DFT results

PBEsol run on La3Pt3Ni intermetallic (No. 44) finished: bulk elastic modulus = 98 GPa
WC run on CaBi (P4/mmm), (110) surface, 10.5 Å film (remark: doubtful) finished: density of states within about 0.2 eV of the Fermi energy = 0.320 states/eV per atom
rev-vdW-DF2 run on PdSeS (P3m1), P substituting for S, 1 in 9 finished: substitution energy E_sub = 0.33 eV
HSE06 run on O3-sodium cobalt oxide (No. 166), (11-20) surface, 4.3 Å thick film finished: max. atomic spin moment m_s = 2.906 μB
r2SCAN run on barium scandium copper selenide BaScCuSe3 (No. 11), bromine dopant on a selenium site (BrSe) (next to 1 Cu and 2 Sc), sublattice concentration 1/12 finished: substitution energy E_sub = 0.63 eV
r2SCAN run on InAl4P5 (I-4m2), neutral In vacancy, 50-atom cell finished: mean outward NN displacement Δr around the defect = -0.270 Å, largest displacement of a host atom = 0.341 Å
PBEsol run on AlB2-type MgB2 (P6/mmm), Nb substituting for Mg, 25% Nb finished: density of states within about 0.4 eV of the Fermi energy = 0.287 states/eV per atom
BEEF-vdW run on C14 TaV2 (remark: doubtful: it includes the strain energy of another functional's geometry) finished: E_form = -0.12 eV/atom
PBEsol run on YRhPdIn intermetallic (No. 216), (110) surface, 4.7 Å thick film finished: work function Φ = 3.55 eV
LDA run on Cu2InSeS2 (No. 9), (010) surface, 17.4 Å thick film (remark: doubtful: it includes the strain energy of another functional's geometry) finished: E_surf = 0.74 J/m^2
HSE06 run on barium oxide (No. 194), (10-10) surface, 15.6 Å thick film finished: calculated bandgap energy = 2.65 eV; vs experimental value: bulk BaO (rocksalt, Fm-3m): band gap 4.0 eV
r2SCAN run on GeSbTe3, S substituting for Te (next to 1 Ge and 2 Sb) in a sheet, 16.7% S finished: lattice parameter a = 4.011 Å, unit-cell edge length b = 7.134 Å, vertical height h between the lowest and highest atoms = 7.394 Å, average distance from the dopant site to its 3 nearest neighbors = 2.619 Å, relative change in area per atom = -2.031 %
PET-OMAD-S (machine-learned potential) run on Au2CuIn (I4/mmm) finished: E_form = -0.08 eV/atom
PET-MAD-S 1.6 (machine-learned potential) run on SiGe (No. 36), bismuth dopant on a germanium site (BiGe) (next to 3 Ge and 1 Si), sublattice concentration 1/18 finished: substitution energy E_sub = 1.05 eV
SCAN+rVV10 run on Ta4Cr intermetallic (No. 87) finished: density of states within about 0.2 eV of the Fermi energy = 1.088 states/eV per atom
optB88-vdW run on hafnium tantalum germanide HfTaGe (No. 139), zirconium dopant on a hafnium site (ZrHf), 25% Zr substitution finished: density of states within about 0.4 eV of the Fermi energy = 0.497 states/eV per atom
r2SCAN run on rock-salt SrO (Fm-3m), Ir substituting for Sr, 1 in 27 finished: lattice parameter a = 5.129 Å, average distance from the dopant site to its 6 nearest neighbors = 2.468 Å, change in cell volume per atom = -1.800 %
HLE16 run on rubidium thallium iodide RbTlI2 (No. 166), (10-10) surface, 8.7 Å thick film finished: ionisation energy = 6.21 eV
PET-OMAD-S (machine-learned potential) run on GaAl2N2P (No. 156) finished: lowest Γ-point phonon frequency excluding acoustic modes (imaginary reported as negative) = 123.1 cm^-1
MS-PBEl run on Co2FeSi (Pm-3m) (remark: doubtful: it includes the strain energy of another functional's geometry) finished: E_form = -0.39 eV/atom; vs experimental value: Co2FeSi (Fm-3m): formation enthalpy -154 kJ/mol (powder, 298 K, high-temperature direct synthesis calorimetry)
BLYP run on In2SnGeTe4 (P2/m), neutral Sn-on-Ge antisite, 32-atom cell, from the pure elements (remark: doubtful: it includes the strain energy of another functional's geometry) finished: defect formation enthalpy ΔH_f = -0.07 eV
r2SCAN run on CoPt3Ni2 intermetallic (No. 65), (010) surface, 5.7 Å thick film finished: density of states within about 0.2 eV of the Fermi energy = 0.988 states/eV per atom, spin polarization ratio near the Fermi energy = -61.29 %, max. atomic spin moment m_s = 2.260 μB
PET-OMat-S (machine-learned potential) run on PtNi6 intermetallic (No. 166) finished: elastic constant C44 = 80.37 GPa, ν (Hill average) = 0.305, longitudinal wave velocity of the polycrystalline aggregate = 5.487 km s⁻¹, transverse acoustic velocity v_T in polycrystalline form = 2.907 km s⁻¹, elastic Debye temperature θ_D = 425.8 K
HSE06 run on InBr2 (Pnna) finished: atomic volume = 38.6 Å3/atom